DFT results

| formula | symmetry | case | functional | result | lab value |
|---|---|---|---|---|---|
| K4TeO4 | P-1, triclinic | - | HSE06 | theoretical minimum vertical gap between the valence and conduction bands 3.16 eV; theoretical band gap with SOC 3.09 eV | - |
| Mg6GeO8 | Fm-3m, cubic | - | HSE06 | theoretical minimum vertical gap between the valence and conduction bands 6.23 eV | - |
| beta-hafnium nitride bromide | - | - | HSE06 | theoretical minimum vertical gap between the valence and conduction bands 3.49 eV; theoretical band gap with SOC 2.75 eV | - |
| Sn4TiO10 | P-1, triclinic | - | HSE06 | theoretical minimum vertical gap between the valence and conduction bands 3.78 eV; theoretical band gap with SOC 3.79 eV; mass density 6.47 g/cm^3; E_hull (compound itself excluded from the hull) 25 meV per atom | - |
| defect chalcopyrite mercury gallium sulfide | - | - | HSE06 | theoretical minimum vertical gap between the valence and conduction bands 2.70 eV; theoretical band gap with SOC 2.68 eV | smallest direct gap 2.84 eV, band gap 2.79 eV |
| monoclinic zirconium oxide | P21/c, monoclinic | - | PBE0 | theoretical minimum vertical gap between the valence and conduction bands 6.09 eV; mass density 5.83 g/cm^3; E_hull (compound itself excluded from the hull) -355 meV per atom | smallest direct gap 5.3 eV (monoclinic, electron energy loss spectroscopy), density 5.65 g/cm³ (monoclinic) |
| Ga2Se3 (gallium sesquiselenide) | R-3m, rhombohedral | - | HSE06 | theoretical minimum vertical gap between the valence and conduction bands 0.55 eV | Ga2Se3 (α, sphalerite, F-43m): smallest direct gap 2.1 eV |
| As2Se3 | P21/c | - | HSE06+D3 | theoretical minimum vertical gap between the valence and conduction bands 1.92 eV; theoretical band gap with SOC 1.68 eV; mass density 5.42 g/cm^3; E_hull (compound itself excluded from the hull) -35 meV per atom | band gap 2.1 eV (crystalline), density 4.85 g/cm³ (monoclinic, single crystal, 293 K); As2Se3 (phase not stated): smallest direct gap 2.2 eV (single crystal, optical absorption and photoconduction) |
| ordered Mg0.5Zn0.5S | P-4m2, tetragonal | - | HSE06 | theoretical minimum vertical gap between the valence and conduction bands 3.81 eV | - |
| HfCa2O4 | Pbca, orthorhombic | - | HSE06 | theoretical minimum vertical gap between the valence and conduction bands 6.18 eV | - |
| In4Bi2Te9 | P21/m, monoclinic | - | HSE06+D3 | theoretical minimum vertical gap between the valence and conduction bands 1.00 eV; theoretical band gap with SOC 0.69 eV; mass density 7.09 g/cm^3; E_hull (compound itself excluded from the hull) 42 meV per atom | - |
| GaCdF5 | C2/c, monoclinic | ISPIN = 1 | r²SCAN | theoretical minimum vertical gap between the valence and conduction bands 4.92 eV | - |
| Cu2ZnSnS4 | I-4 | - | HSE06 | theoretical minimum vertical gap between the valence and conduction bands 1.34 eV; theoretical band gap with SOC 1.33 eV | - |
| Zn(C2H7ON4)(PO4) | P21/c | - | HSE06 | theoretical minimum vertical gap between the valence and conduction bands 6.19 eV | - |
| CuYTe2 | P2/m, monoclinic | - | HSE06 | theoretical minimum vertical gap between the valence and conduction bands 1.16 eV | - |
| V2InO6 | C2/m, monoclinic | - | HSE06 | theoretical minimum vertical gap between the valence and conduction bands 2.51 eV; mass density 5.02 g/cm^3; E_hull (compound itself excluded from the hull) 53 meV per atom | - |
| Ga8Ba8O19 | C2/m, monoclinic | - | HSE06 | theoretical minimum vertical gap between the valence and conduction bands 2.74 eV; theoretical band gap with SOC 2.51 eV; mass density 6.25 g/cm^3; E_hull (compound itself excluded from the hull) 136 meV per atom | - |
| Ba2Ga6O11 | Pnnm | - | HSE06 | theoretical minimum vertical gap between the valence and conduction bands 4.61 eV; theoretical band gap with SOC 4.54 eV | - |
| defect chalcopyrite Al2HgS4 | - | - | HSE06 | theoretical minimum vertical gap between the valence and conduction bands 3.25 eV; theoretical band gap with SOC 3.15 eV; mass density 3.98 g/cm^3; E_hull (compound itself excluded from the hull) -33 meV per atom | density 4.11 g/cm³ (tetragonal, chalcopyrite type, X-ray density) |
| In2SbP | I-42d | - | HSE06 | theoretical minimum vertical gap between the valence and conduction bands 0.68 eV; theoretical band gap with SOC 0.55 eV | - |
| Ge3TeS2 | P3m1, trigonal | - | HSE06 | theoretical minimum vertical gap between the valence and conduction bands 0.83 eV; theoretical band gap with SOC 0.68 eV | - |
| SiO2 (silicon(IV) oxide) | Cm, monoclinic | - | HSE06 | theoretical minimum vertical gap between the valence and conduction bands 7.41 eV | SiO2 (P42/mnm): optical gap 8.75 eV (single crystal, 290 K, optical absorption threshold) |
| Ca3GeN3 | R-3, rhombohedral | - | HSE06 | theoretical minimum vertical gap between the valence and conduction bands 1.67 eV; theoretical band gap with SOC 1.25 eV | - |
| CdI2-type hafnium(IV) selenide | - | - | r2SCAN+rVV10 | theoretical minimum vertical gap between the valence and conduction bands 1.77 eV | smallest direct gap 2.02 eV (1T, reflectivity) |